Q: What does DFT (PBEsol) give for LaNi4Cu (P-6m2) (+1.5% uniaxial strain along [0001], other dimensions held)?
A: The electronic density of states near the Fermi level (within about 0.2 eV) is 0.964 states/eV per atom, the electron spin polarization in an energy window around E<sub>F</sub> is -24.70 %, the max. atomic spin moment m<sub>s</sub> is 0.136 μ_B, the energy relative to the unstrained structure is 2.579 meV atom⁻¹ and the uniaxial tensile stress (negative in compression) is 3.783 GPa.

Task: estimate the DFT (PBE) result for rhombohedral Mn<sub>2</sub>Ni<sub>4</sub>InSb (R-3m).
Answer: unit-cell edge length a 4.289 angstrom, lattice parameter c 21.00 angstrom, crystallographic density D<sub>x</sub> 8.656 g cm⁻³, average distance from each atom to its closest neighbor 2.593 angstrom, shortest Mn–neighbor distance in the first coordination shell 2.589 angstrom and distance from manganese to the furthest atom in its first coordination sphere 3.069 angstrom

Task: estimate the DFT (PBE) result for orthorhombic ScBa<sub>2</sub>Ni<sub>3</sub>O<sub>7</sub> (Pmmm) (at 8 gigapascals).
Answer: atomic volume 12.0 Å3/atom

Task: estimate the DFT (PBE) result for cubic NiCr<sub>2</sub>Se<sub>4</sub> (Fd-3m) (uniaxial [001] strain of -0.75%) (remark: doubtful).
Answer: crystallographic density D<sub>x</sub> 5.827 g cm⁻³, average distance from each atom to its closest neighbor 2.382 angstrom, shortest Ni–neighbor distance in the first coordination shell 2.329 angstrom, distance from nickel to the furthest atom in its first coordination sphere 2.329 angstrom and mean lateral strain ε<sub>lat</sub> 0.289 %

Task: estimate the DFT (PBE) result for tetragonal Sr<sub>2</sub>ZrHfO<sub>6</sub> (P4/mcc).
Answer: electron band mass 0.68 mₑ

Q: What does DFT (PBE) give for orthorhombic Ga<sub>3</sub>AlP<sub>2</sub>As<sub>2</sub> (Pmm2) (uniaxial [001] strain of -1%)?
A: The distance from aluminum to the furthest atom in its first coordination sphere is 2.456 angstrom and the mean lateral strain ε<sub>lat</sub> is 0.306 %.

Q: What does r2SCAN meta-GGA give for a nanosheet of SnSe?
A: The EA is 3.24 eV.

Task: estimate the DFT (PBE) result for orthorhombic Cs<sub>3</sub>Na<sub>3</sub>O<sub>2</sub>Br<sub>2</sub> (Fmmm).
Answer: theoretical min. direct gap 0.959 eV

Q: What does rev-vdW-DF2 give for hexagonal GeSb4Te7 (P-3m1) (remark: doubtful: the gap is so narrow that the bands may be crossed or inverted)?
A: The theoretical min. direct gap is 0.104 eV.

Q: What does DFT-LDA give for tetragonal CuO (P4/nmm)?
A: The theoretical band-gap energy is 0.00 eV.

Q: What does r2SCAN meta-GGA give for monoclinic Ag<sub>2</sub>VF<sub>5</sub> (C2/c)?
A: The magnetic moment is 0.00 μB per atom.

Q: What does WC give for hexagonal BaSrAu<sub>10</sub> (P6/mmm) (uniaxial [0001] strain of -1.6%) (remark: doubtful: it includes the strain energy of another functional's geometry)?
A: The energy relative to the unstrained structure is 3.875 meV atom⁻¹.

Task: estimate the PET-OMat-S (machine-learned potential) result for cubic PtPdSi (P-43m).
Answer: transverse elastic wave velocity in the polycrystal 1.629 km/s and Debye temperature from elastic constants 219.7 K

Task: estimate the WC result for VPtS2Se2 (P-3m1).
Answer: magnetic moment 0.21 μB per atom

Q: What does optB86b-vdW give for monoclinic Ta<sub>2</sub>O<sub>5</sub> (C2/m)?
A: The hole effective mass (harmonic mean over directions) is 1.299 mₑ.

Task: estimate the r2SCAN meta-GGA result for a nanosheet of Bi<sub>5</sub>SbSeTe<sub>8</sub> (in-plane strain: -1%, biaxial).
Answer: hole effective mass (harmonic mean over directions) 0.663 mₑ, energy relative to the unstrained structure 1.691 meV atom⁻¹ and mean in-plane 2D stress (positive = tensile) -0.810 N/m

Q: What does DFT (PBE) give for MgZnO2 (P3m1)?
A: The theoretical min. direct gap is 1.528 eV.
In experiments on MgZnO2 (alloy, P63mc), the band gap is 4.5 eV (film).

Task: estimate the DFT (PBEsol) result for CdHgSSe (P3m1).
Answer: ΔE<sub>f</sub> -0.37 eV/atom

Q: What does DFT (PBEsol) give for hexagonal WSi<sub>2</sub> ((11-20) biaxial strain, ε = +2%)?
A: The atomic volume is 13.7 Å3/atom.
Measurements on unstrained WSi2 (I4/mmm) find a volume of 13.48 Å³/atom (diffraction).

Q: What does DFT-LDA give for trigonal Sc<sub>2</sub>GaN<sub>3</sub> (P-3m1)?
A: The atomic volume is 10.3 Å3/atom.

Q: What does PET-OMat-S+D3(BJ) (machine-learned potential) give for trigonal Cs<sub>2</sub>TiF<sub>6</sub> (P-3m1)?
A: The atomic volume is 18.8 Å3/atom.
As measured, it has a volume of 18.59 Å³/atom (295 K, diffraction).

Q: What does PET-OMat-S (machine-learned potential) give for L12 MnNi<sub>3</sub>?
A: The lowest zone-centre optic mode frequency (negative when imaginary) is 211.1 cm-1.

Q: What does r2SCAN meta-GGA give for monoclinic SnGe<sub>4</sub>SeTe<sub>4</sub> (Cm)?
A: The unit-cell edge length a is 7.791 angstrom, the lattice parameter b is 4.201 angstrom, the lattice parameter c is 17.28 angstrom, the crystallographic density D<sub>x</sub> is 5.897 g cm⁻³, the average distance from each atom to its closest neighbor is 2.770 angstrom and the ∠(a, c) of the conventional cell is 96.14 degrees.

Q: What does DFT (PBEsol) give for tetragonal Pb<sub>2</sub>SSe (P4/mmm) (uniaxial [001] strain of +1%) (remark: doubtful: the gap is so narrow that the bands may be crossed or inverted)?
A: The theoretical min. direct gap is 0.087 eV.
Measurements on unstrained PbS0.5Se0.5 (alloy, Fm-3m) find a band gap of 0.33 eV (300 K).

Q: What does DFT (PBEsol) give for KY2CuS4 (Cmcm) (-1% biaxial strain in the (001) plane)?
A: The electron band mass is 0.71 mₑ.

Task: estimate the DFT-LDA result for MnNiCl2I2 (Cm) (+1.6% uniaxial strain along [001]).
Answer: theoretical band-gap energy 0.00 eV

Q: What does WC give for hexagonal ZnS (P6<sub>3</sub>/mmc) (remark: doubtful: it includes the strain energy of another functional's geometry)?
A: The energy relative to the P63mc (form 1) phase is 212.5 meV atom⁻¹.

Task: estimate the SevenNet-0 (machine-learned potential) result for rhombohedral Sc<sub>2</sub>InGaO<sub>6</sub> (R3).
Answer: bulk modulus B<sub>0</sub> 169 GPa

Q: What does PET-MAD-S 1.6 (machine-learned potential) give for SrSeO3 (P21/m)?
A: The bulk modulus B<sub>0</sub> is 58 GPa.

Q: What does rev-vdW-DF2 give for a nanosheet of SnS?
A: The mean 2D Young's modulus is 28.62 N/m.

Task: estimate the DFT (PBEsol) result for orthorhombic PbFe<sub>2</sub>OS<sub>2</sub> (Pmmn) (fixed BaFe<sub>2</sub>OS<sub>2</sub> cell).
Answer: electronic density of states near the Fermi level (within about 0.4 eV) 0.626 states/eV per atom, electron spin polarization in an energy window around E<sub>F</sub> -44.23 % and max. atomic spin moment m<sub>s</sub> 3.006 μ_B

Task: estimate the GFN1-xTB (tight binding) result for a nanosheet of WS<sub>2</sub> (uniaxially strained by -0.5% along a shortest lattice vector).
Answer: theoretical min. direct gap 2.196 eV